Simulation summary

SnAuNi$_{2}$ (P4/mmm), +3.6% biaxial strain parallel to (001)
functional: GGA-PBE
cell volume per atom: 15.1 Å^3/atom

Ni$_{2}$CoFe$_{3}$ (C2/m)
functional: PET-OMat-S (machine-learned potential)
cell volume per atom: 11.2 Å^3/atom

Ti$_{3}$SrSn$_{2}$O$_{9}$ (Cmmm), at p = 4 GPa
functional: r²SCAN
cell volume per atom: 11.8 Å^3/atom

Al$_{2}$GaScO$_{6}$ (R3)
functional: GGA-PBE
cell volume per atom: 9.8 Å^3/atom

rutile tin(IV) oxide, [001] axis strained uniaxially by +1%
functional: rigid-ion Morse (force field)
cell volume per atom: 12.0 Å^3/atom
experiment: unstrained SnO2 (P42/mnm): volume = 11.92 Å³/atom (diffraction)

NiTi2 (Fm-3m)
functional: MACE-MPA-0 (machine-learned potential)
cell volume per atom: 16.2 Å^3/atom
experiment: NiTi2 (Fd-3m): volume = 15.11 Å³/atom (diffraction)

Mo$_{3}$C$_{2}$P (R32)
functional: PET-OMat-S (machine-learned potential)
cell volume per atom: 11.8 Å^3/atom

ordered GaP$_{0.5}$Sb$_{0.5}$ (R3m), -1% biaxial strain parallel to (0001)
functional: PET-MAD-S 1.6 (machine-learned potential)
cell volume per atom: 24.1 Å^3/atom

PbInAg$_{6}$ (P4/mmm)
functional: LAK
cell volume per atom: 21.5 Å^3/atom

Hf$_{3}$Si$_{3}$N$_{8}$ (R3)
functional: GGA-PBEsol
cell volume per atom: 11.5 Å^3/atom

SrCaZrTiO6 (P-421m)
functional: DFT-LDA
cell volume per atom: 12.0 Å^3/atom

NbMnLi$_{2}$O$_{4}$ (Imma)
functional: MACE-MPA-0 (machine-learned potential)
cell volume per atom: 10.5 Å^3/atom